Calculated properties

DFT-LDA predicts that L12 Ni3Fe [Pm-3m] has a magnetic moment of 1.16 μB per atom. In the lab, Ni3Fe (Pm-3m) shows a saturation moment per atom of 1.22 μB (single crystal, 300 K, atomically ordered, volume magnetization).
revPBE gives Fe2PtNi [Pmmm] a magnetic moment of 1.60 μB per atom.
DFT-LDA gives VAu4 [I4/m] (+2.4% biaxial strain in the (110) plane) a magnetic moment of 0.36 μB per atom. In the lab, unstrained VAu4 (I4/m) shows a saturation moment per atom of 0.2013 μB (pulsed-field magnetization).
GGA-PBE gives vanadium pentoxide [I4/mmm] (on the lattice of Ta2O5) a magnetic moment of 0.00 μB per atom.
r²SCAN predicts that L21 Co2FeAl (on the lattice of Co2FeSi) has a magnetic moment of 1.25 μB per atom. In the lab, unstrained Co2FeAl (Fm-3m) shows a saturation moment per atom of 1.317 μB.
PBE+U gives BaLa2CoO5 [P4/mbm] a magnetic moment of 0.00 μB per atom.
r²SCAN gives Mn3Sn [P63/mmc] (spins ferromagnetic) a magnetic moment of 2.18 μB per atom.
GGA-PBEsol predicts that Mn3FeSb4 [P2/m] has a magnetic moment of 1.38 μB per atom.
r²SCAN predicts that Mn3IrO [P-4m2] has a magnetic moment of 0.09 μB per atom.
GGA-PBE predicts that Fe2MnNi [P3m1] has a magnetic moment of 0.56 μB per atom.
MS2 predicts that MgCu3O4 [P-43m] (at 12 GPa) has a magnetic moment of 0.37 μB per atom.
PBE+U predicts that NaAgCrF6 [P321] has a magnetic moment of 0.22 μB per atom.